compound	space group	case	functional	atomic volume [Å³ per atom]	experimental value
rock-salt NaCl	-	-	PET-OMat-S (machine-learned potential)	23.1	volume 22.43 Å³/atom (diffraction)
Co2OS	P-6m2, no. 187	5 GPa	PET-OMat-S (machine-learned potential)	11.9	-
WMoS2Te2	P-6m2, no. 187	biaxial ε∥ = +3%, (0001) plane	PET-OMat-S+D3(BJ) (machine-learned potential)	21.4	-
LiCaF3	Pm-3m, no. 221	-	LDA	9.5	-